DFT results

Experimentally, unstrained NaGa4 (I4/mmm) has a volume of 20.17 Å³/atom (diffraction). Within r2SCAN meta-GGA, NaGa4 (I4/mmm, #139) (-1.2% biaxial strain in the (001) plane) is found to have a volume per atom of 19.1 Å^3/atom.

Within DFT (PBE), cubic AlP is found to have a volume per atom of 20.9 Å^3/atom.

Pb2HfTiO6 (Imm2) was studied in PBEsol+U, where its volume per atom equals 13.2 Å^3/atom.

As measured, Ag3In (Pm-3m) has a volume of 17.79 Å³/atom (diffraction). alpha′-Ag3In (Pm-3m) was studied in SevenNet-0 (machine-learned potential), where its volume per atom equals 19.0 Å^3/atom.

In the lab, unstrained SnO2 (P42/mnm) shows a volume of 11.92 Å³/atom (diffraction). rutile SnO2 (P4_2/mnm, #136) (+1.5% uniaxial strain along [100]) was studied in r2SCAN meta-GGA, where its volume per atom equals 12.2 Å^3/atom.

Mg2GeSiN4 (Pc) (-0.75% uniaxial strain along [001]) was studied in SevenNet-l3i5 (machine-learned potential), where its volume per atom equals 11.4 Å^3/atom.

In experiments on As (R-3m), the volume is 21.52 Å³/atom (299 K, diffraction). Within DFT-LDA, sc As is found to have a volume per atom of 19.2 Å^3/atom.

SrCaTi2O6 (I-42m, #121) was studied in DFT (PBEsol), where its volume per atom equals 11.4 Å^3/atom.